{"compound": "AlGe3Ti2", "space_group": "Amm2", "method": "r²SCAN", "formation enthalpy [eV/atom]": -0.47}
{"compound": "Na4NpO5", "space_group": "I4/m", "observed": "formation enthalpy = -2300 kJ/mol (298.15 K, solution calorimetry)", "method": "r2SCAN+U", "formation enthalpy [eV/atom]": -2.42}
{"compound": "Be2CaN2", "space_group": "I4/mcm", "method": "r²SCAN", "formation enthalpy [eV/atom]": -1.27}
{"compound": "Cs2I4Nd2O6SeTe", "space_group": "P21/m", "method": "HSE06", "formation enthalpy [eV/atom]": -1.86}
{"compound": "C3Nb2Ti", "space_group": "I4/mmm", "method": "r²SCAN", "formation enthalpy [eV/atom]": -0.78}
{"compound": "YAl3(BO3)3(OH)3", "space_group": "Cc", "method": "r2SCAN+rVV10", "formation enthalpy [eV/atom]": -2.74}
{"compound": "Nb2S9Ti", "space_group": "P21/m", "method": "vdW-DF-cx", "formation enthalpy [eV/atom]": -0.97}
{"compound": "CuZn2Au3Si2Te8", "space_group": "P2", "method": "HSE06", "formation enthalpy [eV/atom]": -0.20}